DFT results

Calculations on ScAuTe₂ (R3̄m) (in the ScInTe₂ lattice) with HISS (remark: doubtful) yield a calculated band gap of 0.31 eV.
Calculations on Ta₄V₆GaSi (P3̄m1) with PET-OMat-S (machine-learned potential) yield an elastic constant C44 of 80.21 GPa, a Poisson's ratio (Hill average) of 0.330, a longitudinal speed of sound in a polycrystal of 5.155 km/s, a transverse speed of sound in a polycrystal of 2.599 km/s and an elastic Debye temperature of 352.0 K.
Calculations on Cd₂OSe (I4̄2d) (under 2 GPa) with hybrid DFT (HSE06) yield a lattice constant a of 5.600 Å, a lattice constant c of 10.84 Å, a density of 6.248 g/cm³, a mean distance to the nearest neighbour of 2.311 Å, a shortest distance from O to its first shell of neighbours of 2.205 Å and a longest distance from O to its first shell of neighbours of 2.205 Å.
With MACE-MPA-0 (machine-learned potential), we obtain for Cu₃AuS₂ (R32) a volume of 21.0 Å³/atom.
Calculations on Ag₂ZnS₂ (P2₁/c) with DFT-PBEsol yield a bulk modulus of 76 GPa.
Calculations on Cd3ZnS4 (R-3m) (at 8 GPa) with MACE-MPA-0 (machine-learned potential) yield a volume of 18.1 Å³/atom.
With rev-vdW-DF2, we obtain for InAlSb2 (R3m) (-2% biaxial strain in the (0001) plane) a volume of 32.3 Å³/atom.
With hybrid DFT (HSE06), we obtain for SnPbSi₄CGe₅ (R3) a density of states within about 0.4 eV of the Fermi level of 0.076 states/eV per atom.
With DFT-PBEsol, we obtain for La6Sb3PSe2 (C2/m) a volume of 30.3 Å³/atom.
Calculations on BaCrSe₃ (Pm3̄m) (in the BaMoSe₃ lattice) with DFT (r2SCAN) yield an elastic constant C44 of 15.08 GPa, a largest spin moment on one atom of 3.028 μB, a Poisson's ratio (Hill average) of 0.342, a longitudinal speed of sound in a polycrystal of 3.806 km/s, a transverse speed of sound in a polycrystal of 1.864 km/s and an elastic Debye temperature of 211.5 K.
With hybrid DFT (HSE06), we obtain for Sc₃As₂Se (P6₃/mmc) a density of states within about 0.4 eV of the Fermi level of 0.247 states/eV per atom.
Calculations on MgCd₄Zn₃Te₈ (P3m1) with DFT (r2SCAN) yield a hole mass (harmonic mean over directions) of 0.314 m_e.
Calculations on LaCdPS (R3̄m) with hybrid DFT (HSE06) yield a calculated smallest direct gap of 1.257 eV.
With HISS, we obtain for Co2PtAl3 (Cmmm) a volume of 12.1 Å³/atom.
With MACE-MPA-0 (machine-learned potential), we obtain for ZrNiGe₂ (P4/nmm) a shear modulus (Hill average) of 71.56 GPa, a Young's modulus (Hill average) of 178.2 GPa, an elastic constant C11 of 212.4 GPa, an elastic constant C12 of 85.18 GPa, an elastic constant C13 of 90.10 GPa and an elastic constant C33 of 127.2 GPa.
Calculations on UCuAs₂ (P4/nmm) (under biaxial strain of +1.5% in the (001) plane) with DFT-PBEsol yield a lattice constant a of 3.964 Å, a lattice constant c of 9.150 Å, a density of 10.43 g/cm³, a mean distance to the nearest neighbour of 2.689 Å, a shortest distance from As to its first shell of neighbours of 2.511 Å and a longest distance from As to its first shell of neighbours of 2.945 Å. In the lab, unstrained UCuAs2 (tetragonal, P4/nmm) shows a density of 10.04 g/cm³.
With DFT (r2SCAN), we obtain for Sr₄TiGeO₈ (Cmmm) (in the Sr₄SiGeO₈ lattice) a calculated band gap of 3.64 eV.
With DFT-PBEsol, we obtain for monoclinic SrBiO₃ (under biaxial strain of +3% in the (010) plane) a volume of 15.9 Å³/atom. When unstrained SrBiO3 (P21/c) is measured, the volume is 15.38 Å³/atom (diffraction).
Calculations on Fr₅BrClI₃ (P1) (P1-ordered, unlike-pair fraction 40%) with DFT (r2SCAN) yield a density of 4.741 g/cm³, a mean distance to the nearest neighbour of 3.743 Å, a lattice constant a of 9.392 Å, a lattice constant b of 10.85 Å and a lattice constant c of 12.13 Å.
Calculations on MnRu3Al2 (P4/mmm) with DFT (LDA) (remark: not the ground state) yield a density of states within about 0.2 eV of the Fermi level of 0.679 states/eV per atom, a spin polarisation near the Fermi level of 35.81 %, a largest spin moment on one atom of 2.252 μB and an orbital moment of the most magnetic element of 0.038 μB.
Calculations on Hf₅Fe₄Al (P4/mmm) with DFT-PBEsol yield a Poisson's ratio (Hill average) of 0.331, a longitudinal speed of sound in a polycrystal of 4.480 km/s, a transverse speed of sound in a polycrystal of 2.250 km/s and an elastic Debye temperature of 300.8 K.
With PET-OMAD-S (machine-learned potential), we obtain for BaAl₄ (I4/mmm) (under biaxial strain of +0.75% in the (001) plane) a lowest optical phonon at the zone centre (negative if imaginary) of 67.58 cm⁻¹.
With DFT-PBEsol, we obtain for AmI2 (P21/c) (remark: doubtful) a volume of 37.0 Å³/atom. In the lab, AmI2 (P21/c) shows a volume of 41.68 Å³/atom (diffraction).
Calculations on Ru₆PtNi₂ (P3̄m1) (under 1.5 GPa) with hybrid DFT (HSE06) yield a density of states within about 0.2 eV of the Fermi level of 0.851 states/eV per atom.